Calculated properties

formula & symmetry & functional & cell volume per atom [Å^3/atom] & experiment \\
\hline
Y$_{4}$Ga$_{2}$O & P2$_{1}$/m & r2SCAN & 24.4 & - \\
Ti2Cu3 & I4/mmm & r2SCAN & 13.6 & volume 13.77 Å³/atom (diffraction) \\
Li4SrP2 & R-3m & r2SCAN & 17.8 & - \\
1T-ZrSe$_{2}$ & P$\bar{3}$m1 & rev-vdW-DF2 & 25.1 & - \\
KTaO(P2O7) & P21/c & r2SCAN & 14.9 & - \\
SnO & Pmn21 & r2SCAN+rVV10 & 19.0 & SnO (P4/nmm): volume 18.13 Å³/atom (296 K, diffraction) \\
KLa2NbO6 & C2/m & HSE06 & 15.8 & - \\
La3Au2N & Cmcm & r2SCAN+rVV10 & 25.7 & - \\